According to HSEsol, VCo in Pm-3m, No. 221 has a density of states within about 0.2 eV of the Fermi energy of 0.271 states/eV per atom, a DOS spin polarization near E_F of 58.64 % and a max. atomic spin moment m_s of 1.810 μB.
At the r2SCAN meta-GGA level, AgPtZn₂ in P4/mmm, No. 123 shows a V/N of 14.9 Å³ per atom.
At the r2SCAN meta-GGA level, Cu2InGaSe2S2 in Fmm2 shows a m_e* of 0.09 m₀.
According to DFT (PBEsol), NiNb in P2₁/m, No. 11 has an enthalpy of formation of -0.18 eV/atom. In the lab, Nb6.5Ni6.5 (alloy, R-3m) shows a formation enthalpy of -293.8 kJ/mol, or -0.2342 eV/atom (calorimetry).
At the DFT-LDA level, InRb₅C₂O₆F₂ in Pm, No. 6 (remark: doubtful: it includes the strain energy of another functional's geometry) shows an enthalpy of formation of -2.13 eV/atom.
At the DFT (PBEsol) level, CuCdGe₂P₄ in I-4, No. 82 shows a V/N of 20.2 Å³ per atom.
At the DFT (PBEsol) level, Ru₃NbSi₄ in R3, No. 146 shows a stiffness matrix element C33 of 411.0 GPa, a stiffness matrix element C44 of 81.37 GPa, a ν_H of 0.302, a polycrystalline longitudinal sound velocity of 6.751 km/s, a v_t (polycrystal) of 3.596 km/s and a Debye temperature from elastic constants of 502.3 K.
According to HSE06 hybrid DFT, NbNi2Si2 in Fmmm has a calculated electronic band gap of 0.00 eV.